First-principles data

formula; symmetry; case; experiment; method; remark; result
In5Al2P4As3; R3m; +2.4% biaxial strain in the (0001) plane; -; DFT-HSE06; -; computed band-gap energy 1.17 eV
La2Rh3Ge; R-3m; on the lattice of Y2Rh3Ge; -; DFT-r2SCAN; -; "average DOS within approximately ±0.2 eV of the Fermi level 0.451 states/eV per atom; ħω_p (directional average) 4.573 eV; free-carrier plasma energy in the ab plane 4.049 eV; Drude ħω_p (c-axis component) 5.472 eV; (ρλ)_avg over directions 13.54 10⁻¹⁶ Ω m²; ρλ perpendicular to the c-axis 16.25 10⁻¹⁶ Ω m²"
Co2TeY2; P-6m2; -; -; DFT-HSE06; -; "average DOS within approximately ±0.2 eV of the Fermi level 0.338 states/eV per atom; spin polarisation in the vicinity of the Fermi level 51.39 %; largest single-site spin moment (m_max) 1.954 μ_B"
CaCoH6Li; F-43m; +2% biaxial strain in the (110) plane; -; DFT-PBEsol; -; static dielectric constant ε_0 12.0
lithium peroxide; P42/mnm; -; LiO (P63/mmc): volume 8.47 Å³/atom (diffraction); BLYP; -; average volume per atom 10.6 A^3/atom
I4In2Sr; C2/m; -0.8% biaxial strain in the (010) plane; -; r²SCAN50; -; computed min. direct gap 5.026 eV
BiCsS2; R3m; on the lattice of TlBiS2; unstrained BiCsS2 (β, CsSbS2 type, P21/c): band gap 1.43 eV; GW (G0W0@HSE06); -; computed band-gap energy 1.98 eV
CdPb4STe4; R-3m; -; -; SG4; -; average volume per atom 30.1 A^3/atom
NbPd2Al; P4/mmm; at 8 GPa; -; DFT-r2SCAN; -; lowest optical-branch frequency at the BZ center (negative for an imaginary mode) 124.3 1/cm
GaH6Y; R-3m; +1% biaxial strain in the (0001) plane; -; LAK; -; average DOS within approximately ±0.2 eV of the Fermi level 0.051 states/eV per atom
Cu2MgSrZn2; P-3m1; -; -; DFT-PBEsol; without LO-TO splitting; ω_max(Γ) 256 1/cm
I6TiV; P-31m; -; -; rVV10; not the ground state; bulk modulus K 15 GPa
Cu2InRh; P4/mmm; +1.2% uniaxial strain along [001]; -; DFT-HSE06; -; lowest optical-branch frequency at the BZ center (negative for an imaginary mode) 121.4 1/cm
O4PbZr; I41md; -; -; MACE-MPA-0 (machine-learned potential); -; lowest optical-branch frequency at the BZ center (negative for an imaginary mode) 59.10 1/cm
Cd7S3Te4; Imm2; -; -; DFT-HSE06; -; computed min. direct gap 1.029 eV
L12 CrPd3; Pm-3m; -; -; DFT (LDA); not the ground state; average volume per atom 13.6 A^3/atom
VPt; P4/mmm; +2% biaxial strain in the (001) plane; unstrained VPt (P4/mmm): volume 14.08 Å³/atom (diffraction); MEAM (force field); -; average volume per atom 14.6 A^3/atom
HfN2Zn; P3m1; at 15 GPa; -; PET-OMat-S+D3(BJ) (machine-learned potential); -; average volume per atom 11.2 A^3/atom
AlBeInSSe3; P1; -; -; DFT-r2SCAN; -; "average high-frequency dielectric constant 5.809; direction-averaged n(0) 2.410"
ReS3SeW; P3m1; -; -; HSE06+D3(BJ); -; bulk modulus K 74 GPa
Hf2N4VZr; Pmmm; -; -; DFT-PBEsol; -; computed band-gap energy 0.00 eV
MgBi2F12; P-1; -; -; r²SCAN+rVV10; -; electron effective mass 0.92 m₀
Ag2F3Rb; Immm; on the lattice of RbNa2F3; -; DFT (LDA); -; average DOS within approximately ±0.2 eV of the Fermi level 0.148 states/eV per atom
Ba4AsSe2Cl; P2/m; -; -; DFT (LDA); -; computed band-gap energy 0.40 eV